{"formula": "Ti2WNi", "sg": "Fm-3m, #225", "xc": "DFT (r2SCAN)", "volume per atom [Å³/atom]": 14.5}
{"formula": "pyrostilpnite (silver thioantimonite)", "xc": "DFT (r2SCAN)", "volume per atom [Å³/atom]": 22.2, "experiment": "volume 21.49 Å³/atom (diffraction)"}
{"formula": "Ba7Hf4O13", "sg": "I4/mmm, #139", "xc": "DFT (r2SCAN)", "volume per atom [Å³/atom]": 18.7}
{"formula": "Rb2Zn3Sn2S8", "sg": "C222, #21", "xc": "DFT (r2SCAN)", "volume per atom [Å³/atom]": 24.2}
{"formula": "MgCuGaSn3As6", "sg": "P3m1, #156", "xc": "r²SCAN+rVV10", "volume per atom [Å³/atom]": 22.4}
{"formula": "Bi6Al5IrTe6O36", "sg": "P321, #150", "xc": "DFT (r2SCAN)", "volume per atom [Å³/atom]": 12.6}
{"formula": "MnAlB4", "sg": "Pbam", "xc": "DFT (r2SCAN)", "volume per atom [Å³/atom]": 8.4}
{"formula": "BeSnF6", "sg": "R-3, #148", "xc": "DFT (r2SCAN)", "volume per atom [Å³/atom]": 11.0}
{"formula": "GaTaMo2Te3", "sg": "P2_1/m, #11", "xc": "r²SCANh", "volume per atom [Å³/atom]": 26.1}
{"formula": "Na2HgTe", "sg": "Fm-3m, #225", "xc": "r²SCAN+rVV10", "volume per atom [Å³/atom]": 26.7}
{"formula": "Sr2Pd6Si", "sg": "P-3m1, #164", "xc": "DFT (r2SCAN)", "volume per atom [Å³/atom]": 18.7}
{"formula": "Hf2BO", "sg": "Fd-3m", "xc": "DFT (r2SCAN)", "volume per atom [Å³/atom]": 12.9}